{"formula": "V2Cu2AlIn", "sg": "P4mm, No. 99", "case": "1 + 1 superlattice", "xc": "PBEsol", "formation energy [eV/atom]": -0.09}
{"formula": "MnPtNi6", "sg": "P4/mmm, No. 123", "case": "1 + 1 superlattice", "xc": "PBEsol", "formation energy [eV/atom]": -0.06}
{"formula": "Ni3Pd3Sn2", "sg": "P21/m", "case": "2 + 2 superlattice", "xc": "r²SCAN", "formation energy [eV/atom]": -0.26}
{"formula": "CaMgZn2O2S2", "sg": "P3m1, No. 156", "case": "2 + 2 superlattice", "xc": "r²SCAN", "formation energy [eV/atom]": -1.90}
{"formula": "PdNiGe", "sg": "P4/nmm", "xc": "r²SCAN", "formation energy [eV/atom]": -0.45}
{"formula": "DyCuOSe", "sg": "P4/nmm, No. 129", "xc": "optPBE-vdW", "remark": "doubtful: it includes the strain energy of another functional's geometry", "formation energy [eV/atom]": -1.95}
{"formula": "Pd2AlGa", "sg": "P4/mmm", "case": "3 + 3 superlattice", "xc": "r²SCAN", "formation energy [eV/atom]": -0.73}
{"formula": "FeCoC", "sg": "P21212, No. 18", "case": "2 + 2 superlattice", "xc": "HSE06", "remark": "doubtful: the cell isn't fully relaxed", "formation energy [eV/atom]": 0.42}
{"formula": "Cu4SnGeS2Te4", "sg": "Pmn21, No. 31", "case": "2 + 2 superlattice", "xc": "LDA", "remark": "doubtful: it includes the strain energy of another functional's geometry", "formation energy [eV/atom]": -0.16}
{"formula": "VCuIn", "sg": "P4/nmm, No. 129", "xc": "r²SCAN", "formation energy [eV/atom]": 0.02}
{"formula": "BaAuP", "sg": "I-4m2, No. 119", "xc": "SevenNet-l3i5 (machine-learned potential)", "formation energy [eV/atom]": -0.88}
{"formula": "Zr2Al3", "sg": "Fdd2, No. 43", "xc": "BEEF-vdW", "formation energy [eV/atom]": -0.53, "experiment": "formation enthalpy -298 kJ/mol, or -0.6177 eV/atom (orthorhombic Al3Zr2 type (oF40), 298 K, solution calorimetry in liquid Al)"}
{"formula": "Ni6MnBi", "sg": "Fm-3m, No. 225", "case": "1 + 1 superlattice", "xc": "PBEsol", "formation energy [eV/atom]": 0.08}
{"formula": "RhAuIn4", "sg": "P4/mmm, No. 123", "xc": "r²SCAN", "formation energy [eV/atom]": -0.37}
{"formula": "RuWO4", "sg": "Cmmm, No. 65", "case": "1 + 1 superlattice", "xc": "WC", "formation energy [eV/atom]": -1.67}
{"formula": "Ag4Au2InSn", "sg": "P3m1, No. 156", "case": "1 + 1 superlattice", "xc": "TPSS", "formation energy [eV/atom]": 0.02}
{"formula": "UCo2Pt2Sn", "sg": "P-4m2, No. 115", "case": "2 + 2 superlattice", "xc": "LDA", "remark": "doubtful: it includes the strain energy of another functional's geometry", "formation energy [eV/atom]": -0.28}
{"formula": "In2Ga2AsPSb2", "sg": "P2", "case": "1 + 1 superlattice", "xc": "r²SCAN", "formation energy [eV/atom]": -0.26}
{"formula": "CoPdPt6Ge4", "sg": "Pm, No. 6", "xc": "HSE06", "formation energy [eV/atom]": -0.43}
{"formula": "BaMgBiH", "sg": "P4/nmm", "xc": "HSE06", "formation energy [eV/atom]": -0.75}
{"formula": "Sr2CaNBi", "sg": "P4/mmm, No. 123", "xc": "SCAN", "remark": "doubtful: it includes the strain energy of another functional's geometry", "formation energy [eV/atom]": -1.08}
{"formula": "Sr4Ag4AsPBi2", "sg": "P3m1", "case": "1 + 1 superlattice", "xc": "PET-MAD-S 1.6 (machine-learned potential)", "formation energy [eV/atom]": -0.77}
{"formula": "Sc3SiS2", "sg": "Immm, No. 71", "xc": "LDA", "remark": "doubtful: it includes the strain energy of another functional's geometry", "formation energy [eV/atom]": -1.68}
{"formula": "Ta2V2GeSi", "sg": "P4mm, No. 99", "xc": "r²SCAN", "formation energy [eV/atom]": -0.53}
{"formula": "Ta4VW", "sg": "Pmmm, No. 47", "case": "2 + 2 superlattice", "xc": "MS-B86bl", "remark": "doubtful: it includes the strain energy of another functional's geometry", "formation energy [eV/atom]": -0.02}
{"formula": "YLuTa2S8", "sg": "P2/m", "case": "1 + 1 superlattice", "xc": "r²SCAN+rVV10", "remark": "doubtful: it includes the strain energy of another functional's geometry", "formation energy [eV/atom]": -1.61}
{"formula": "YNi2SiGe", "sg": "P4/nmm", "case": "1 + 1 superlattice", "xc": "MACE-MPA-0 (machine-learned potential)", "formation energy [eV/atom]": -0.78}
{"formula": "ZrTi2NiSi4", "sg": "Pm, No. 6", "xc": "LDA", "remark": "doubtful: it includes the strain energy of another functional's geometry", "formation energy [eV/atom]": -0.60}
{"formula": "SrPb2", "sg": "P-3m1, No. 164", "xc": "HSE06", "formation energy [eV/atom]": -0.43}
{"formula": "ZrCoGe", "sg": "Pnma", "xc": "r²SCAN+rVV10", "formation energy [eV/atom]": -0.70}
{"formula": "Hf2V4AsP", "sg": "Amm2", "case": "1 + 1 superlattice", "xc": "PET-MAD-S 1.6 (machine-learned potential)", "formation energy [eV/atom]": -0.70}
{"formula": "Ti3Pd", "sg": "Pm-3n", "xc": "optB86b-vdW", "remark": "doubtful: it includes the strain energy of another functional's geometry", "formation energy [eV/atom]": -0.36}